In the lab, Sr2Mn2O5 (Pbam) shows an ordered moment of 3.44 μB (for Mn, at 20 K, by neutron diffraction, on a powder). At the LDA+U level, orthorhombic Sr2Mn2O5 (space group Pbam) (ferromagnetic order) shows a largest spin moment on one atom of 3.684 μB.
According to PBE+U, CdV2As2O10 (space group Fdd2) has a largest spin moment on one atom of 1.070 μB.